{"formula": "Ga4Se3S", "sg": "P3m1, #156", "xc": "DFT-LDA", "calculated band gap [eV]": 0.92}
{"formula": "TlBiMo2O6", "sg": "Pmm2, #25", "case": "-3% isotropic strain within the (100) plane", "xc": "rev-vdW-DF2", "calculated band gap [eV]": 0.00}
{"formula": "Sr3Ti2SnO9", "sg": "P4/mmm, #123", "case": "+3% isotropic strain within the (001) plane", "xc": "GGA-PBE", "relative change in the (001) interplanar spacing [%]": -1.620}
{"formula": "Sc3C2Br", "sg": "P-3m1, #164", "xc": "r²SCAN", "volume [Å³ per atom]": 15.9}
{"formula": "Ta2W2Se5Te3", "sg": "P3m1, #156", "case": "-2.25% isotropic strain within the (0001) plane", "xc": "PBE+D3(BJ)", "remark": "doubtful: the average over energy may be far from the value at the Fermi level itself, and can even change the other way", "average DOS within approximately ±0.4 eV of the Fermi level [states/eV per atom]": 0.448}
{"formula": "Li5NbO5", "sg": "C2/m, #12", "xc": "GGA-PBE", "remark": "doubtful", "average electron effective mass [m0]": 1.02}
{"formula": "CaSc2NbO6", "sg": "R32, #155", "xc": "GGA-PBEsol", "formation energy from the elements [eV/atom]": -2.98}
{"formula": "RuFe6", "sg": "C2/m", "case": "+3% uniaxial strain along [010]", "xc": "r²SCAN", "average DOS within approximately ±0.2 eV of the Fermi level [states/eV per atom]": 0.629, "spin polarization around the Fermi energy [%]": -13.35, "largest single-site spin moment (m_max) [Bohr magnetons]": 2.741}
{"formula": "InGa2As3", "sg": "Imm2, #44", "xc": "GGA-PBEsol", "remark": "doubtful: it includes the strain energy of another functional's geometry", "formation energy from the elements [eV/atom]": -0.25}
{"formula": "In", "sg": "Pm-3m", "xc": "MACE-MPA-0 (machine-learned potential)", "stiffness matrix element C11 [GPa]": 69.89, "stiffness matrix element C12 [GPa]": 12.37, "stiffness matrix element C44 [GPa]": -3.08}
{"formula": "Ba2ZrTiO6", "sg": "P4/mmm, #123", "case": "+1% isotropic strain within the (100) plane", "xc": "GGA-PBEsol", "remark": "doubtful", "orientationally averaged effective hole mass (harmonic average) [m0]": 1.173}
{"formula": "InGaSeTe", "sg": "P-3m1, #164", "case": "+2% biaxial strain in (0001), no Poisson relaxation", "xc": "MACE-MPA-0+D3(BJ) (machine-learned potential)", "remark": "without LO-TO splitting", "highest-frequency Γ mode without LO–TO splitting [cm^-1]": 241}
{"formula": "W2RuFe3", "sg": "Ama2, #40", "case": "-0.5% isotropic strain within the (010) plane", "xc": "GGA-PBEsol", "largest W–ligand distance in the first coordination shell [angstrom]": 2.928, "relative change in the (010) interplanar spacing [%]": 0.370}
{"formula": "WTiSi2", "sg": "Pmc21, #26", "case": "+1% isotropic strain within the (001) plane", "xc": "PET-OMat-S (machine-learned potential)", "volume [Å³ per atom]": 14.6}
{"formula": "HfSi", "sg": "Cmmm, #65", "xc": "r²SCAN", "volume [Å³ per atom]": 17.5, "lab value": "HfSi (Pnma): volume = 16.97 Å³/atom (diffraction)"}
{"formula": "Cd3GeS4", "sg": "R3m", "xc": "GGA-PBEsol", "average DOS within approximately ±0.2 eV of the Fermi level [states/eV per atom]": 0.105}
{"formula": "MgTe", "sg": "Fm-3m", "case": "+1% biaxial strain in the (001) plane", "xc": "PET-OMAD-S+D3(BJ) (machine-learned potential)", "volume [Å³ per atom]": 24.9, "lab value": "unstrained MgTe (P63mc): volume = 33.00 Å³/atom (diffraction)"}
{"formula": "CuSnO2", "sg": "P4mm, #99", "xc": "rVV10", "remark": "doubtful", "lattice parameter c [angstrom]": 4.325}
{"formula": "BAl2N3", "sg": "P3m1, #156", "xc": "GW (G0W0@PBE)", "calculated lowest direct band-gap energy E_dir [eV]": 5.511}
{"formula": "yavapaiite-type BaMoP2O8", "case": "-0.8% isotropic strain within the (001) plane", "xc": "r2SCAN+rVV10", "remark": "doubtful: differences from other cells or methods may come from unequal k-meshes, smearings or other settings", "largest single-site spin moment (m_max) [Bohr magnetons]": 1.766, "lab value": "BaMoP2O8 (C2/m): ordered moment = 1.42 μB (for Mo, with a calculated covalent form factor, at 1.5 K, by neutron diffraction, on a powder)"}
{"formula": "BaMnSbBi", "sg": "I4/mmm, #139", "xc": "DFT-LDA", "largest single-site spin moment (m_max) [Bohr magnetons]": 3.789}
{"formula": "Li2FeV3O8", "sg": "Cmc21", "xc": "PBE+U", "unit-cell parameter a [angstrom]": 5.979, "unit-cell parameter b [angstrom]": 10.14, "lattice parameter c [angstrom]": 9.601}
{"formula": "ScInSi2O7", "sg": "C2, #5", "xc": "DFT-LDA", "orientationally averaged effective hole mass (harmonic average) [m0]": 2.349}
{"formula": "AlTaSe4", "sg": "P-6m2, #187", "case": "in the AlTaS4 lattice", "xc": "PBE+D3(BJ)", "average DOS within approximately ±0.4 eV of the Fermi level [states/eV per atom]": 0.566}
{"formula": "3R-MoSe2", "case": "+0.75% isotropic strain within the (0001) plane", "xc": "rev-vdW-DF2", "lowest zone-center optical phonon frequency (negative if imaginary) [cm^-1]": 162.1}
{"formula": "Co8Zn2Al3", "sg": "R3c, #161", "xc": "GGA-PBE", "formation energy from the elements [eV/atom]": -0.11}
{"formula": "cubic TlCaF3", "xc": "PBE0@PBE", "calculated lowest direct band-gap energy E_dir [eV]": 6.567}
{"formula": "TmFe12C6", "sg": "R-3m, #166", "xc": "GGA-PBE", "unit-cell parameter a [angstrom]": 9.133, "lattice parameter c [angstrom]": 7.414}
{"formula": "Ba2TiSnO6", "sg": "Amm2, #38", "case": "-2% uniaxial strain parallel to [001]", "xc": "SevenNet-l3i5+D3(BJ) (machine-learned potential)", "strain energy [meV per atom]": 3.452, "σ_uniaxial (tensile > 0) [GPa]": -4.087}
{"formula": "Ge2Y2Te5", "sg": "P-3m1", "case": "-1.5% uniaxial strain along [1-100]", "xc": "rev-vdW-DF2", "average electron effective mass [m0]": 0.25}
{"formula": "CSi7", "sg": "Pm, #6", "xc": "r²SCAN", "shortest center-to-vertex distance in the C coordination polyhedron [angstrom]": 1.944, "largest C–ligand distance in the first coordination shell [angstrom]": 2.096}
{"formula": "SiSn", "sg": "C2/c", "case": "+1% biaxial strain in the (001) plane", "xc": "GFN1-xTB (tight binding)", "strain energy [meV per atom]": 1.382, "mean in-plane stress (negative in compression) [GPa]": 0.844}